Simulation summary

| crystal | symmetry | case | measured | theory | remark | ω_max(Γ) [cm⁻¹] |
|---|---|---|---|---|---|---|
| Cs3BiSbBr9 | P3m1 | - | - | PET-OMAD-S (machine-learned potential) | without LO-TO splitting | 197 |
| GaAlN2 | R-3m | on the lattice of ScAlN2 | - | r2SCAN | without LO-TO splitting | 687 |
| Sc3TiN4 | Pm-3m | - | - | r2SCAN | without LO-TO splitting | 578 |
| zinc-blende ZnS | F-43m | +0.8% uniaxial strain along [001] | unstrained ZnS (F-43m): highest zone-centre phonon 278 cm⁻¹ (at 16 K, by Raman scattering) | PBE | without LO-TO splitting | 260 |
| Cs2PbBrI5 | I4mm | - | - | PET-OMAD-S (machine-learned potential) | without LO-TO splitting | 133 |
| HfTe2 | P-3m1 | - | - | LDA | without LO-TO splitting | 187 |
| rutile tin dioxide | - | uniaxially strained by -1.5% along [001] | unstrained SnO2 (rutile, P42/mnm): highest zone-centre phonon 776 cm⁻¹ (single crystal, B2g, Raman) | rigid-ion Morse (force field) | without LO-TO splitting | 861 |
| hcp palladium | - | - | - | PBEsol | without LO-TO splitting | 224 |
| SrAlGe | P-6m2 | - | - | r2SCAN | without LO-TO splitting | 361 |
| ordered Sn0.5Ge0.5Se0.5Te0.5 | P4/mmm | - | - | PET-OMAD-S (machine-learned potential) | without LO-TO splitting | 116 |
| MgCoO2 | R-3m | - | - | PET-OMat-S (machine-learned potential) | without LO-TO splitting | 542 |
| ordered MgSn0.5Ge0.5O3 | R3 | - | - | MACE-MPA-0 (machine-learned potential) | without LO-TO splitting | 634 |